Simulation summary

When L1₁-ordered CuPt (biaxial ε∥ = -0.5%, (0001) plane) is calculated with MEAM (force field), the energy relative to the unstrained cell is 0.713 meV/atom and the mean in-plane stress, positive in tension is -1.679 GPa.

We ran rigid-ion Morse (force field) on MgZn3O4 (P3m1) (-0.5% biaxial strain in the (0001) plane) and found that its energy relative to the unstrained cell is 0.327 meV/atom and its mean in-plane stress, positive in tension is -0.896 GPa.

Experimentally, Zn3As2 (Pn-3m) has a volume of 19.61 Å³/atom (diffraction). We ran PBE on Zn3As2 (Ia-3) and found that its volume is 21 Å³ per atom.

When AlGaSc2O6 (P-6m2) is calculated with r2SCAN, the mean electron mass is 0.58 electron masses.

We ran MACE-MPA-0 (machine-learned potential) on Al2Ni2CoTi (Amm2) and found that its energy of formation is -0.5 eV per atom.

When NiCoMoTi (F-43m) (in the TiMoCoAl lattice) is calculated with RPBE, the density of states within about 0.2 eV of the Fermi level is 1.437 states/eV per atom, the mean Fermi velocity is 1.678 10⁵ m/s, the spin polarisation near the Fermi level is 21.86 % and the largest spin moment on one atom is 0.288 μB.

We ran PBE+D3(BJ) on WAsBr (P-6m2) and found that its volume is 19 Å³ per atom.

When Pb7S5Te2 (C2/m) (uniaxial [010] strain of -0.75%) is calculated with PBEsol, the lattice constant a is 14.27 Å, the lattice constant b is 4.256 Å, the lattice constant c is 12.84 Å, the density is 7.989 g/cm³, the mean distance to the nearest neighbour is 2.966 Å and the shortest distance from S to its first shell of neighbours is 2.916 Å.

We ran r2SCAN on LaMn3B4O12 (R32) and found that its largest spin moment on one atom is 3.910 μB.

We ran LDA on TaTiGe2Si2 (F222) (biaxial ε∥ = +0.8%, (001) plane) and found that its volume is 15 Å³ per atom.

We ran PET-MAD-S 1.6 (machine-learned potential) on GeSiO4 (Cmmm) and found that its bulk modulus is 267 GPa.

When Ga5AlN6 (P31m) (+1.5% biaxial strain in the (0001) plane, other dimensions held) is calculated with PBE, the static permittivity is 11.

When Sn3STe2 (P3m1) (P3m1 order with 17% unlike pairs) is calculated with PET-OMAD-S (machine-learned potential), the volume is 28 Å³ per atom.

When ZnNa2O2 (Ibam) is calculated with PBE, the mean electron mass is 0.29 electron masses.

We ran PBEsol on Nb3MoO8 (C222) and found that its energy of formation is -2.5 eV per atom.

We ran PW91 on Fe2Co3Pt7Ni2 (P4mm) (remark: doubtful: it includes the strain energy of another functional's geometry) and found that its energy of formation is -0.1 eV per atom.

We ran PBEsol on HfTiS2Se2 (C2) (on the lattice of HfSnS2Se2) (remark: without LO-TO splitting) and found that its top optical phonon is 401 cm⁻¹.

When ZnSiN2 (R3m) (P = 10 GPa) is calculated with PET-OMAD-S+D3(BJ) (machine-learned potential), the volume is 10 Å³ per atom.

When AgY (Pm-3m) is measured, the volume is 23.70 Å³/atom (diffraction). We ran rSCAN on AgY (Pm-3m) and found that its volume is 24 Å³ per atom.

When Hf6C5N (C2/m) is calculated with LDA, the density is 13.39 g/cm³, the mean distance to the nearest neighbour is 2.277 Å, the lattice constant a is 5.583 Å, the lattice constant b is 9.668 Å, the lattice constant c is 5.582 Å and the β of the conventional cell is 109.5 °.

When V4SmP2 (P42/mnm) is calculated with PBE, the volume is 15 Å³ per atom.

When FeCo3Ni (Cm) (-1.5% biaxial strain in the (001) plane) is calculated with PBEsol, the density of states within about 0.2 eV of the Fermi level is 1.026 states/eV per atom, the spin polarisation near the Fermi level is -62.27 %, the largest spin moment on one atom is 2.451 μB and the mean in-plane stress, positive in tension is -5.661 GPa.

When TiNb5W2C4 (Pm) is calculated with PET-MAD-S 1.6 (machine-learned potential), the volume is 13 Å³ per atom.

When Al2Ga4P3Sb3 (P-4m2) (uniaxial [110] strain of +2.4%) is calculated with PBE, the calculated band gap is 0.2 eV.